Computed values

compound & space group & case & method & remark & result & experiment \\
\hline
Hf3ZrMo8 & R3m & neutral Mo vacancy (site 2 of 4), 36-atom cell, from the pure elements & DFT-r2SCAN & doubtful: it includes the strain energy of another functional's geometry & defect formation energy 3.25 eV & - \\
stishovite (silicon dioxide) & - & (100)-oriented surface, 4.2 Å thick film & HSE06@PBE & - & ionization potential 10.27 eV & SiO2 (amorphous): ionisation energy 9.4 eV \\
InAl3As4 & Cm & (010) surface, 4.1 Å film & DFT-PBEsol & - & electron affinity 3.72 eV & - \\
FeB-type hafnium monosilicide & Pnma & - & DFT-PBE & - & lattice constant a 6.900 Å; lattice constant b 3.791 Å; lattice constant c 5.245 Å & a = 6.889, b = 3.772, c = 5.223 Å (diffraction, on the paper's own axes) \\
Cd1 In1 & P4/nmm & (110)-oriented surface, 4.5 Å thick film & PBE+D3 & doubtful: the k-mesh, or the interpolation on it, may be too coarse & density of states within about 0.2 eV of the Fermi level 0.695 states/eV per atom & - \\
MgZnO2 & P3m1 & (11-20) surface, 9.9 Å film & DFT-PBE & - & electron affinity 3.72 eV & - \\
Ge1 Si1 Sn1 & P-3m1 & Ga-for-Si substitution (Ga$_{Si}$), on 1 of 8 sublattice sites & PW91 & doubtful: it includes the strain energy of another functional's geometry & substitution energy -0.20 eV & - \\
Co1 Fe7 & Im-3m & Pt-for-Co substitution (Pt$_{Co}$), on 1 of 4 sublattice sites & PET-OMat-S (machine-learned potential) & - & substitution energy -0.21 eV & - \\
Pb3 S1 Te2 & I4/mmm & - & MACE-MPA-0 (machine-learned potential) & - & energy of formation -0.43 eV per atom & - \\
Cs1 Mn2 P2 & I4/mmm & As-for-P substitution (As$_{P}$), 10% As doping & DFT-PBEsol & - & density of states within about 0.4 eV of the Fermi level 0.668 states/eV per atom; spin polarisation near the Fermi level -59.48 %; net spin moment of the cell 17.77 μB; largest spin moment on one atom 1.818 μB & - \\
wurtzite ZnO & P63mc & (10-10) surface, 11.4 Å film & PBE+D4 & - & calculated smallest direct gap 0.903 eV & bulk ZnO (wurtzite, P63mc): band gap 3.44 eV (low temperature) \\
wurtzite cadmium telluride & - & - & PBEsol+D3 & - & volume 33.4 Å³ per atom & CdTe (F-43m): volume 34.01 Å³/atom (diffraction) \\
Cl1 Fe2 P1 & - & isolated sheet & DFT-PBEsol & - & lattice constant a 3.427 Å; height between the outermost atoms 3.197 Å & - \\
ordered CdS$_{0.6}$Se$_{0.2}$Te$_{0.2}$ & R3m & - & Stillinger-Weber (force field) & - & shear modulus (Hill average) 32.39 GPa; Young's modulus (Hill average) 81.30 GPa; elastic constant C11 99.95 GPa; elastic constant C12 33.71 GPa; elastic constant C13 31.10 GPa; elastic constant C33 106.3 GPa & - \\
sodium yttrium fluoride & R-3m & (11-20)-oriented surface, 3.9 Å thick film & DFT-PBE & - & calculated band gap 6.58 eV & - \\
platinum & - & - & EAM (force field) & - & volume 15.1 Å³ per atom & volume 15.09 Å³/atom (diffraction) \\
alpha-titanium tribromide & - & isolated sheet, 1 ML & r2SCAN+rVV10 & doubtful: the cells may be in different spin or electronic states, so their differences needn't come from the stated change & ionization potential 5.50 eV & - \\
MgZnSe2 & P3m1 & (11-20) surface, 6.1 Å film & HSE06@PBE & - & calculated smallest direct gap 3.465 eV & - \\
ordered Mg$_{0.25}$Cd$_{0.25}$Zn$_{0.5}$S & P3m1 & (11-20)-oriented surface, 7.8 Å thick film & DFT-PBEsol & - & calculated smallest direct gap 2.436 eV & - \\
ordered Na$_{0.5}$Li$_{0.5}$Sr$_{3}$IrO$_{6}$ & R32 & - & DFT (LDA) & - & net moment 0.12 μB per atom & - \\
BiSb & Pm-3m & - & r2SCAN+SOC & doubtful & density of states within about 0.4 eV of the Fermi level 0.598 states/eV per atom & - \\
Ge3 La1 Rh1 & I4mm & - & DFT-PBEsol & - & calculated band gap 0.00 eV & band gap 0 eV (a metal, no gap) \\
Sb2 Se1 Te2 & - & isolated sheet & DFT-PBEsol & - & electron affinity 4.15 eV & - \\
InGaZnO4 & R3m & (11-20) surface, 8.2 Å film & DFT (LDA) & - & surface energy 1.31 J/m² & - \\